Calculated properties

| formula | symmetry | case | method | remark | result | measured |
|---|---|---|---|---|---|---|
| InPO4 | I41/amd | - | PBEsol | - | computed electronic band gap 3.10 eV | InPO4 (orthorhombic, Cmcm): band gap = 4.5 eV |
| fluorite-type platinum dialuminide | - | - | PW91 | - | mean density of states in a window of roughly ±0.2 eV centred on EF 0.398 states/eV per atom; mean carrier speed at the Fermi energy 9.912 10⁵ m/s | - |
| TlGa₃AlSb₅ | R3m | - | BLYP+D3(BJ) | - | computed electronic band gap 0.00 eV | - |
| TaCu | R-3m | +1.5% biaxial strain in the (0001) plane | PBE | - | mean density of states in a window of roughly ±0.2 eV centred on EF 0.749 states/eV per atom; mean carrier speed at the Fermi energy 5.273 10⁵ m/s | - |
| ordered TiS₁.₅Te₀.₅ | P3m1 | using the Mo₂S₃Te cell parameters | LDA | - | net spin moment 0.00 μB/atom | - |
| Lu2ScAlO6 | R-3 | - | PBEsol | - | computed electronic band gap 4.18 eV | - |
| ZrVCN | P4/mmm | - | PET-MAD-S 1.6 (machine-learned potential) | without LO-TO splitting | highest-frequency Γ mode without LO–TO splitting 616 cm⁻¹ | - |
| face-centered cubic tungsten | - | - | PBEsol | - | V/N 16.0 Å³ per atom | W (Im-3m): volume = 15.85 Å³/atom (diffraction) |
| Gd2NiGa10 | I4/mmm | - | PBE+U | - | net spin moment 0.00 μB/atom | - |
| matlockite-type SrFCl | - | (001) biaxial strain, ε = +2.4% | PBEsol | without LO-TO splitting | highest-frequency Γ mode without LO–TO splitting 301 cm⁻¹ | - |
| GaAlN2 | Pmn21 | - | PET-OMAD-S (machine-learned potential) | - | relative energy E_rel (reference: Pm ordering) 1.308 meV/atom | - |
| ordered AgGa₀.₅Al₀.₅Te₂ | I-4 | - | PBEsol | doubtful: it includes the strain energy of another functional's geometry | ΔEf -0.25 eV per atom | - |
| ordered YIn₀.₅Ga₀.₅O₃ | P-6m2 | (0001) biaxial strain, ε = +2% | PBEsol | - | a 3.662 Å; unit-cell parameter c 11.54 Å; D_calc 5.681 g/cc; nearest-neighbor distance averaged over all atoms 2.063 Å; shortest Y nearest-neighbour distance 2.293 Å; longest Y–X distance (X = first-shell neighbor) 2.314 Å | - |
| YInAl₂N₄ | C2/m | - | PBEsol | - | Debye characteristic temperature from elastic data 671.9 K | - |
| MnMoAs₂Cl₂ | Cm | (001) biaxial strain, ε = +0.8% | rev-vdW-DF2 | - | net spin moment 0.37 μB/atom | - |
| Al4MgZnO8 | F-43m | +2% biaxial strain in the (111) plane | HSE06@PBE | - | computed electronic band gap 5.70 eV | - |
| α-quartz GeO2 | P3221 | +1.5% uniaxial strain along [1-100] | SevenNet-0 (machine-learned potential) | - | E(ε) − E(0) 0.468 meV/atom; uniaxial stress σ (positive in tension) 0.695 GPa | - |
| Hf2SSe3 | P3m1 | - | PBE+D3(BJ) | without LO-TO splitting | highest-frequency Γ mode without LO–TO splitting 303 cm⁻¹ | - |
| potassium iodide | Fm-3m | -1% strain applied along the [110] axis | PBEsol | - | D_calc 3.205 g/cc; nearest-neighbor distance averaged over all atoms 3.501 Å; shortest K nearest-neighbour distance 3.501 Å; longest K–X distance (X = first-shell neighbor) 3.509 Å; strain averaged over the two transverse directions 0.344 % | unstrained KI (cubic, Fm-3m): density = 3.12 g/cm³ (298 K) |
| YFeCu | Imma | (001) biaxial strain, ε = -1% | PBE | - | net spin moment 0.41 μB/atom | - |
| indium monoselenide | I4/mcm | using the InTe cell parameters | PBEsol | - | nearest-neighbor distance averaged over all atoms 2.861 Å; avg. NN distance at the Se site (2 neighbors) 2.642 Å | - |
| Sr2AlTaO6 | P4/mmm | on the lattice of Ba2AlTaO6 | PBEsol | - | computed electronic band gap 1.15 eV | - |
| Ga5InAs6 | P3m1 | - | GFN1-xTB (tight binding) | - | bulk modulus K 58 GPa | - |
| LiC | Immm | +2% biaxial strain parallel to (001), zero out-of-plane strain | MACE-MPA-0 (machine-learned potential) | - | softest optical mode frequency at q = 0 (negative if unstable) 259.4 cm⁻¹ | - |